Crystal	Symmetry	System	measured	Method	Remark	Result
ordered NbCoSi₀.₅Ge₀.₅	P4̄m2, no. 115	-	-	HSE06	doubtful	reciprocal of the direction-averaged inverse hole effective mass 0.568 m_0
Li₂HCl	R3̄m, no. 166	(0001) biaxial strain, ε∥ = +3%, ε⊥ = 0	-	PBEsol	-	reciprocal of the direction-averaged inverse hole effective mass 0.772 m_0; elastic strain energy 4.841 meV atom⁻¹; mean in-plane stress (negative in compression) 2.477 GPa
Lu₃Zn₄Si₂	P6̄2m, no. 189	-	-	AM05	-	atomic volume 17.3 Å3/atom
H3GaNF3	Aem2	+2.25% biaxial strain in the (010) plane	-	r2SCAN	-	longest F–neighbour distance in the first coordination sphere 1.975 Å; lattice strain perpendicular to the (010) planes -1.575 %
Sn2GeSi5	Cmm2	-	-	LAK	-	calculated Eg 0.68 eV
WCo	Pmma, no. 51	-	-	SCAN+rVV10	-	calculated Eg 0.00 eV
SmAsSe	P4/nmm, no. 129	-	-	PBEsol	-	total magnetic moment per atom 1.70 μB/atom
Zn₆TeS₅	P31m, no. 157	-	-	Stillinger-Weber (force field)	-	bulk modulus B 76 GPa
ordered Fe₃Ga₀.₅Al₀.₅	P4/mmm, no. 123	-	-	HSE12s	-	density of electronic states g(E) within roughly 0.2 eV on either side of the Fermi level 0.418 states/eV per atom; spin polarisation near the Fermi level -39.11 %; maximum site-projected spin moment 3.264 μ_B
TlTeS	P21/c	-	-	r2SCAN	-	ΔEf -0.11 eV atom⁻¹
epsilon-Cu₃Sn	Pmmn, no. 59	applied [010]–[100] shear of +4.5%	-	PBEsol	-	density of electronic states g(E) within roughly 0.2 eV on either side of the Fermi level 0.264 states/eV per atom; elastic strain energy 5.595 meV atom⁻¹; stress in shear 2.780 GPa
ReZrSe₄	Cmmm, no. 65	-	-	PBEsol	-	density of electronic states g(E) within roughly 0.2 eV on either side of the Fermi level 0.723 states/eV per atom; spin polarisation near the Fermi level -4.15 %; maximum site-projected spin moment 0.709 μ_B
BaCuAsF	P4/nmm	-	-	TM	-	calculated Eg 0.00 eV
D022 niobium trialuminide	-	+1% equibiaxial strain in (110)	unstrained NbAl3 (phase not stated): band gap = 0 eV (metallic, no gap)	HISS	-	calculated Eg 0.00 eV
CrRuIr2	P4/mmm	-	-	PBEsol	-	elastic constant C12 240.8 GPa; elastic constant C13 233.3 GPa; elastic constant C33 545.8 GPa; elastic constant C44 283.5 GPa; maximum site-projected spin moment 1.301 μ_B; isotropic Poisson ratio (VRH) 0.229
HfNb3In2	P1	-2% biaxial strain in the (001) plane	-	SevenNet-l3i5 (machine-learned potential)	-	atomic volume 19.8 Å3/atom
Cd2Nb2O7	C2/m	-	-	HSE06	-	calculated Eg 4.90 eV
Zr₆NO	R3̄, no. 148	-	-	r2SCAN	without LO-TO splitting	highest-frequency Γ mode without LO–TO splitting 497 cm^-1
Ba₂BiSbO₆	R3̄, no. 148	-	-	HSE06	-	calculated Eg 2.92 eV
SrCo₂NiF₈	P2/m, no. 10	-	-	r2SCAN	not the ground state; doubtful	electron effective mass m* 3.68 m_0
Li₂PtIn	F4̄3m, no. 216	-	-	r2SCAN	-	elastic constant C44 47.42 GPa; isotropic Poisson ratio (VRH) 0.357
PdZrF6	R-3	at 6 GPa	-	r²SCAN+rVV10	-	density of electronic states g(E) within roughly 0.2 eV on either side of the Fermi level 1.100 states/eV per atom
K2TeBr4I2	C2/m	-	-	r2SCAN	-	ΔEf -1.19 eV atom⁻¹
Nb6FeBi2	P-62m	-3% biaxial strain in the (11-20) plane	-	LDA	-	density of electronic states g(E) within roughly 0.2 eV on either side of the Fermi level 0.795 states/eV per atom
Ru₂Ge₃	R3̄c, no. 167	-0.5% equibiaxial strain in (101̄0)	unstrained Ru2Ge3 (Pbcn): volume = 14.68 Å³/atom (diffraction)	r2SCAN	-	atomic volume 16.9 Å3/atom
PbSnSeTe	Amm2, no. 38	-	-	HSE06	doubtful: it includes the strain energy of another functional's geometry	ΔEf -0.41 eV atom⁻¹
Zr₆W	R3̄, no. 148	-	-	r2SCAN	-	atomic volume 22.0 Å3/atom
HfZrVS₆	Cm, no. 8	(110)-layered antiferromagnetic order	-	LDA	-	total magnetic moment per atom 0.00 μB/atom
LaPdAl	P6̄m2, no. 187	-	-	rSCAN	-	density of electronic states g(E) within roughly 0.2 eV on either side of the Fermi level 0.766 states/eV per atom; mean Fermi velocity ⟨vF⟩ 4.608 10⁵ m/s
CdSb₂	P3̄m1, no. 164	-	-	WC	-	atomic volume 27.0 Å3/atom
TaNb₂Cr₂N₅	Imm2, no. 44	-	-	PBEsol	-	ΔEf -0.90 eV atom⁻¹
Rh6PdCu	C2/m	-	-	PBEsol	-	density of electronic states g(E) within roughly 0.4 eV on either side of the Fermi level 1.336 states/eV per atom